DFT results

VAs2 (vanadium arsenide) [C2/m]
functional: DFT-r2SCAN
net magnetic moment: 0.00 μB/atom

wolframite-type InVO4 [P2/c], no spin
functional: r2SCAN+rVV10
volume: 10.9 Å³/atom
lab value: InVO4 (Cmcm): volume = 13.53 Å³/atom (diffraction)

Mo2N (molybdenum nitride) [P63/mmc]
functional: DFT-PBEsol
resistivity at 300 K of a square wire 8 nm wide: 29.7 μΩ cm

WOBr3 [C2/m]
functional: r2SCAN+rVV10
volume: 26.0 Å³/atom

LiSrSb (lithium strontium antimonide) [Pnma]
functional: DFT-r2SCAN
density: 4.35 g/cm³
energy above competing phases: -79 meV/atom
cohesive energy: 3.11 eV/atom

Ce5Sm2O13 (cerium samarium oxide) [R3m]
functional: DFT-r2SCAN
volume: 14.2 Å³/atom

L12 NbZn3
functional: r2SCAN, for the best-conducting or the mean polarisation
energy of the lowest plasmon for the best-conducting or the mean polarisation: 15.06 eV

La2BeO4 (lanthanum beryllium oxide) [P21/c]
functional: DFT-r2SCAN
remark: without LO-TO splitting
highest zone-center phonon frequency: 818 cm-1

ordered NaCd0.5Zn0.5F3 [R3]
functional: an optimally tuned hybrid with spin-orbit coupling
theoretical band gap: 9.54 eV

CaCuZn3Al [P-6m2]
functional: DFT-PBEsol
volume: 16.6 Å³/atom

LaOsN2 [P4/mmm]
functional: DFT-r2SCAN
density: 10.35 g/cm³
energy above competing phases: -55 meV/atom
cohesive energy: 6.29 eV/atom
states at Fermi level: 0.31 per eV per atom

ordered K1.5Na0.5CrO4 [P-3m1]
functional: DFT-r2SCAN
electronic permittivity: 2.71
lowest optical vibration: 35 cm⁻¹
highest vibration at Γ, with the longitudinal shift: 1030 cm⁻¹
polar coupling factor 1/ε∞ − 1/ε0: 0.252